Calculated properties

We ran DFT (PBEsol) on SrCN2 (space group C2/m) and found that its volume is 17 Å³ per atom. In experiments on SrCN2 (R-3m), the volume is 17.12 Å³/atom (293 K, diffraction).

We ran MACE-MPA-0 (machine-learned potential) on LuOH (space group R-3m, rhombohedral) and found that its volume is 11 Å³ per atom.

When Hf4GeSn3 (space group P-43m, cubic) is calculated with PET-OMat-S (machine-learned potential), the volume is 33 Å³ per atom.

We ran LC-ωPBE on Pb4SnSe3Te2 (space group R3m, rhombohedral) and found that its volume is 30 Å³ per atom.